{"formula": "cubic Co₂Zr", "sg": "No. 227", "xc": "DFT-LDA", "DOS within ~0.2 eV of EF [states/eV per atom]": 1.226}
{"formula": "tetragonal Ag₄ScCa₂Ge₃", "sg": "No. 115", "xc": "SCAN+rVV10", "DOS within ~0.2 eV of EF [states/eV per atom]": 0.392}
{"formula": "orthorhombic MoTi₂Ge₂Si₄", "sg": "No. 21", "case": "(100)-plane biaxial strain: -0.75%", "xc": "r2SCAN meta-GGA", "DOS within ~0.2 eV of EF [states/eV per atom]": 0.274, "total energy per atom referenced to zero strain [meV atom⁻¹]": 2.235, "mean in-plane normal stress in the tension-positive convention [GPa]": -3.261}
{"formula": "cubic AgPt₄U", "sg": "No. 216", "xc": "r2SCAN meta-GGA", "remark": "doubtful: the cells may be in different spin or electronic states, so their differences needn't come from the stated change", "DOS within ~0.2 eV of EF [states/eV per atom]": 1.150}
{"formula": "Mg2CuAl", "sg": "P63/mmc", "xc": "DFT-LDA", "DOS within ~0.2 eV of EF [states/eV per atom]": 0.294}
{"formula": "cubic ZnGaCuPt", "sg": "No. 216", "case": "cell parameters taken from PtCuGaAl", "xc": "mBEEF", "DOS within ~0.2 eV of EF [states/eV per atom]": 0.265, "average vF [10⁵ m/s]": 11.81}
{"formula": "AlB2-type chromium diboride", "sg": "No. 191", "xc": "r2SCAN+SOC", "DOS within ~0.2 eV of EF [states/eV per atom]": 0.394, "maximum spin magnetic moment on a single atom [μ_B]": 2.168, "maximum absolute local orbital moment [μ_B]": 0.010, "lab value": "ordered moment = 0.5 μB (for Cr, in a cycloidal order, by neutron scattering, on a very thin sample)"}
{"formula": "hexagonal WTiAs", "sg": "No. 189", "xc": "HSE06 hybrid DFT", "DOS within ~0.2 eV of EF [states/eV per atom]": 0.228}
{"formula": "tetragonal Mn₂Fe₃", "sg": "No. 139", "xc": "r2SCAN+rVV10", "DOS within ~0.2 eV of EF [states/eV per atom]": 0.983, "spin polarization near the Fermi level [%]": 48.91, "maximum spin magnetic moment on a single atom [μ_B]": 2.500}
{"formula": "trigonal IrBaSiO₆", "sg": "No. 149", "xc": "rev-vdW-DF2", "DOS within ~0.2 eV of EF [states/eV per atom]": 0.649, "spin polarization near the Fermi level [%]": 27.47, "maximum spin magnetic moment on a single atom [μ_B]": 0.796}
{"formula": "orthorhombic Ta₂ZrC", "sg": "No. 65", "xc": "HSE06 hybrid DFT", "DOS within ~0.2 eV of EF [states/eV per atom]": 0.445, "average vF [10⁵ m/s]": 4.747}
{"formula": "orthorhombic iridium tetrafluoride (IrF₄)", "sg": "No. 43", "xc": "optPBE-vdW", "DOS within ~0.2 eV of EF [states/eV per atom]": 0.683, "spin polarization near the Fermi level [%]": -93.54, "maximum spin magnetic moment on a single atom [μ_B]": 0.662}